B20 PtAl (P213): theory against experiment

Resistivity at 300 K: calculated: GGA-PBEsol 24.71 μΩ cm; r²SCAN 22.66 μΩ cm; PBEsol with spin–orbit coupling 31 μΩ cm | measured: 51 μΩ cm (cubic chiral B20 (FeSi type), single crystal, 300 K, electrical transport)
Density: calculated: GGA-PBE 12.41 g/cm³; GGA-PBEsol 12.78 g/cm³; r2SCAN+rVV10 12.8 g/cm³; DFT-LDA 13.06 g/cm³; r²SCAN 12.7 g/cm³ | measured: 12.8 g/cm³ (X-ray)
Melting point: calculated: r²SCAN 1666 K | measured: 1554 °C, or 1827 K
Formation energy: calculated: GGA-PBEsol -1.057 eV/atom; RPA, on the r2SCAN structure -1.09 eV/atom; r2SCAN+rVV10 -1.093 eV/atom; PET-MAD (a learned potential that was trained on r2SCAN), at its own relaxed structure and not DFT's -1.106 eV/atom; GGA-PBE -1.04 eV/atom; the RPA on formation and cohesion (on PBEsol's orbitals) -1.09 eV/atom; DFT-LDA -1.077 eV/atom; LAK -1.072 eV/atom; optB88-vdW -1.058 eV/atom; B3LYP -1.249 eV/atom; r²SCAN -1.11 eV/atom; r2SCAN, corrected for spin-orbit coupling -1.079 eV/atom; revPBE -1.029 eV/atom; HSE -1.238 eV/atom | measured: -199.9 kJ/mol, or -1.036 eV/atom (formation enthalpy, quoted from the de Boer and Pretorius compilations); -47.95 kcal/mol, or -1.04 eV/atom (formation enthalpy, 298 K)
Band gap: calculated: MS2 0.00 eV; LDA (VWN) 0.00 eV; r2SCAN+rVV10 0.00 eV; BEEF-vdW 0.00 eV; rev-vdW-DF2 0.00 eV; GGA-PBEsol 0.00 eV; optB88-vdW 0.00 eV; r²SCAN 0.00 eV; sX-LDA 0.00 eV; HSE 0.00 eV; r2SCAN+SOC 0.00 eV; GGA-PBE 0.00 eV; DFT-LDA 0.00 eV; vdW-DF-C09 0.00 eV | measured: 0 eV (cubic chiral B20 (FeSi type), metallic, no gap)
Lattice constant a: calculated: LAK 4.905 Å; BLYP 4.986 Å; DFT-LDA 4.834 Å; PBE0 4.872 Å; r²SCAN 4.878 Å; HSE06+D3 4.805 Å; r2SCAN+rVV10 4.866 Å; GGA-PBEsol 4.868 Å; optB88-vdW 4.917 Å; r2SCAN0 4.85 Å; r2SCAN+D3 4.855 Å; r2SCANh 4.866 Å; HSE 4.87 Å; GGA-PBE 4.915 Å | measured: 4.866 Å (FeSi type); 4.864 Å (FeSi type (B20)); 4.863 Å (FeSi type, powder XRD with LaB6 standard)